Simulation summary

Calculations on Ag2 Ge1 Mg1 Te4 (space group I4̄) with r²SCAN yield an optical dielectric constant calculated with r2SCAN of 9.86. With r²SCAN, we obtain for O10 Sn3 Ti2 (space group Cmm2) an optical dielectric constant calculated with r2SCAN of 5.03. With r²SCAN, we obtain for Ca2 O3 Zn1 (space group Cmc2₁) an optical dielectric constant calculated with r2SCAN of 3.41. In the lab, Ga2 In1 N3 (alloy, P63mc) shows an electronic permittivity of 5.48 (film, NIR-UV spectroscopic ellipsometry). Calculations on Ga2 In1 N3 (space group P6₃mc) with r²SCAN yield an optical dielectric constant calculated with r2SCAN of 6.38. With r²SCAN, we obtain for O5 Sc2 Si1 (space group C2/c) an optical dielectric constant calculated with r2SCAN of 3.49. Calculations on Bi1 Li1 S2 (space group R3̄m) with r²SCAN yield an optical dielectric constant calculated with r2SCAN of 8.77. With r²SCAN, we obtain for ZnCN2 (space group I-42d) an optical dielectric constant calculated with r2SCAN of 3.46. Calculations on CuIn2PSe2 (space group I-4m2) with r²SCAN yield an optical dielectric constant calculated with r2SCAN of 11.96. Calculations on K1 Na1 S3 (space group Cmc2₁) with r²SCAN yield an optical dielectric constant calculated with r2SCAN of 3.91. With r²SCAN, we obtain for ordered Mg₀.₅Zn₀.₅Se (space group Pmn2₁) an optical dielectric constant calculated with r2SCAN of 5.20. Calculations on Cd1 Ge1 In2 N4 (space group I4̄2m) with r²SCAN yield an optical dielectric constant calculated with r2SCAN of 7.73. Calculations on Mg3 Mo2 O9 (space group P2₁/m) with r²SCAN yield an optical dielectric constant calculated with r2SCAN of 2.87. Calculations on ordered CdSe₀.₅S₀.₅ (space group P4̄m2) with r²SCAN yield an optical dielectric constant calculated with r2SCAN of 6.01. With r²SCAN, we obtain for CuAu-type In₀.₅Ga₀.₅As an optical dielectric constant calculated with r2SCAN of 12.61. Measurements on C (diamond, Fd-3m) find an electronic permittivity of 5.5 (table mostly at 300 K). Calculations on rhombohedral C60 polymer (C) (space group R3̄m) with r²SCAN yield an optical dielectric constant calculated with r2SCAN of 5.86. With r²SCAN, we obtain for K2NaAlAs2 (space group Ibam) an optical dielectric constant calculated with r2SCAN of 5.75.